Computed values

Formula & Space group & Case & measured & Method & Calculated minimum direct band gap [eV] \\
\hline
CaSnN₂ & P4/nmm, no. 129 & - & CaSnN2 (R-3m): band gap = 2.3 eV (UV-vis diffuse reflectance) & DSH & 2.543 \\
Ba₃InN₃ & P6₃/m, no. 176 & in the Ba₃GaN₃ lattice & - & hybrid DFT (HSE06) & 1.251 \\
TiSi₃O₈ & P4̄, no. 81 & in the GeSi₃O₈ lattice & - & hybrid DFT (HSE06) & 6.592 \\
trigonal Se & P3121 & +3% uniaxial strain along [0001], other dimensions held & unstrained Se (P3221): smallest direct gap = 1.95 eV (at an unstated temperature) & r2SCANh & 1.447 \\